Computed values

Calculations on AuTh4Se3 (space group I4/mmm) with r2SCAN+rVV10 yield a total magnetic moment per atom of 0.00 μB/atom.
Calculations on Mg2HgCdS4 (space group I-42m) with HSE06 yield an E_f of -1.04 eV atom⁻¹.
Calculations on Ga16RhSn7O32 (space group Cm) with HSE06 yield a theoretical band gap Eg of 2.91 eV.
Calculations on a (100)-oriented surface of Sc4SnO (space group #15) with r²SCAN yield a WF of 4.20 eV.
With HSE06, as a correction to r2SCAN, we obtain for a (101)-oriented surface of GaAl2N3 (space group #8) an EA (HSE06) of 1.87 eV and a HSE06 ionization potential of the most stable surface of 6.59 eV.
Calculations on Rb16K7AgRh8Cl48 (space group #164) with HSEsol yield a theoretical band gap Eg of 3.47 eV.
With r²SCAN, we obtain for a (11-1)-oriented surface of CuAlTeS (space group #9) a γ_surf of 0.46 J m-2.
Calculations on ordered InAs0.25P0.75 (space group #38) with HSE06 yield a theoretical lowest direct bandgap of 1.05 eV, a theoretical energy gap including spin-orbit interaction of 0.99 eV, a ρ_calc of 4.94 g/cm3 and a formation energy with respect to competing phases of 6 meV/atom.
Calculations on K2B2S7 (space group #15) with r2SCAN+rVV10 yield a ρ_calc of 2.22 g/cm3, a formation energy with respect to competing phases of -19 meV/atom and a cohesive energy Ec of 4.05 eV atom⁻¹.
As measured, SmNbO4 (C2/c) has a band gap of 4.95 eV (monoclinic fergusonite, powder, UV-vis diffuse reflectance). Calculations on SmNbO4 (space group C2/c) with HSE06 (remark: 4f levels left out) yield a theoretical lowest direct bandgap of 5.41 eV and a theoretical energy gap including spin-orbit interaction of 5.30 eV.
With r²SCAN, we obtain for Mg6Sn2Ge (space group P-3m1) a theoretical band gap Eg of 0.26 eV.
Calculations on a Mg_Ti center in Ca3Ti2O7 (space group #36) with the study of a defect (r2SCAN, against HSE06's band edges) yield a formation energy of the defect with the Fermi level at mid-gap, under growth conditions that favour it of 0.68 eV.
With r2SCAN+rVV10, we obtain for Ag2SiTe2Se (space group #44) an E_f of -0.08 eV atom⁻¹.
With HSE06, we obtain for Mg3Al4Mo(HPO4)4(PO4)4·8H2O (space group #1) a theoretical band gap Eg of 1.63 eV.
Calculations on TlTa63N64 (space group #225) (spin-restricted) with r²SCAN yield an E_f of -0.95 eV atom⁻¹.
Calculations on a Zn_Ga center in AgCdGaTe3 (space group #122) with the study of a defect (r2SCAN, against HSE06's band edges) yield a formation energy of the defect with the Fermi level at mid-gap, under growth conditions that favour it of 0.08 eV.